formula & space group & case & functional & remark & result & lab value \\
\hline
trigonal GaAlSeS & P3m1, No. 156 & nanosheet, 1 monolayer & PBEsol+D3 & doubtful & ionization potential 5.6 eV & - \\
orthorhombic copper metasilicate & Pmma, No. 51 & O-site Cl (ClO) (2-fold site), 1 out of 18 & r²SCAN+D3(BJ) & not the ground state & calculated largest spacing between adjacent energy levels near the Fermi level 1.167 eV; calculated E_gap (HOMO-LUMO) 0.000 eV & undoped CuSiO3 (dehydrated dioptase, R-3): band gap = 3.52 eV (powder, 300 K, UV-VIS reflectance) \\